DFT results

DFT (PBEsol) run on defect chalcopyrite CdIn2Te4 in I-4, +1.6% uniaxial strain along [001] finished: a = 6.198 Å, unit cell dimension c = 12.62 Å, ρ = 5.840 g cm⁻³, ⟨d_NN⟩ = 2.810 Å, shortest center-to-vertex distance in the Cd coordination polyhedron = 2.821 Å, d_max from Cd to its first coordination shell = 2.821 Å [measured: unstrained CdIn2Te4 (I-4): a = 6.2 Å; unstrained CdIn2Te4 (defect chalcopyrite, I-4): density = 5.9 g/cm³]
SCAN run on NbMoAs₄ in #8, +2.4% uniaxial strain along [010] finished: electronic density of states near the Fermi level (within about 0.2 eV) = 0.458 states/eV per atom
DFT (PBEsol) run on InCuO in #39 finished: volume = 16.5 Å3/atom
DFT (PBEsol) run on Cr₃B₄ in #71, +4.5% biaxial strain in the (100) plane finished: computed energy band gap = 0.00 eV [measured: unstrained Cr3B4 (Immm): band gap = 0 eV (metallic, no gap)]
DFT-LDA run on TaSF₂ in #123 finished: electronic density of states near the Fermi level (within about 0.2 eV) = 0.421 states/eV per atom, mean carrier speed at the Fermi energy = 5.422 10⁵ m/s
DFT (PBE) run on In₂PN in #115, at 2 GPa finished: volume = 20.4 Å3/atom
rev-vdW-DF2 run on PbGeBr₂I₂ in #166 finished: ρ = 5.393 g cm⁻³, ⟨d_NN⟩ = 3.049 Å, a = 4.282 Å, unit cell dimension c = 40.34 Å, average Br-site bond length (3 nearest neighbors) = 2.886 Å
PET-OMAD-S (machine-learned potential) run on BaMg₂PAs in #99 finished: ΔH_f = -0.84 eV per atom
DFT-LDA run on Pb₂FeNbO₆ in #123, +0.8% uniaxial strain along [001] finished: net spin moment = 0.34 μ_B/atom
DFT (PBEsol) run on CSi₂N₄ in #11 (remark: doubtful) finished: electron band mass = 0.71 m_e
r2SCAN meta-GGA run on InSb₃Te₆ in #160 (remark: doubtful) finished: electronic density of states near the Fermi level (within about 0.2 eV) = 0.057 states/eV per atom
DFT (PBEsol) run on ordered In₀.₅Al₀.₅N in #26 (remark: without LO-TO splitting) finished: ω_max(Γ) = 705 cm-1
DFT (PBEsol) run on MgSiO₃ in #155 finished: electron band mass = 0.38 m_e
LAK run on AlIn2N3 in P-3m1 finished: minimum optical phonon frequency ω_min at the Γ point (imaginary modes negative) = 110.0 cm-1
DFT (PBE) run on alpha-Ti, +2.25% uniaxial strain along [0001], other dimensions held finished: minimum optical phonon frequency ω_min at the Γ point (imaginary modes negative) = 128.8 cm-1
PBE+D3(BJ) run on 3R-MoSe₂, +1.5% biaxial strain in the (0001) plane, other dimensions held finished: computed energy band gap = 0.74 eV [measured: MoSe2 (3-layer polytype, R3m): optical gap = 1.4 eV (nanostructure, 2 layers, 4 K, photoluminescence)]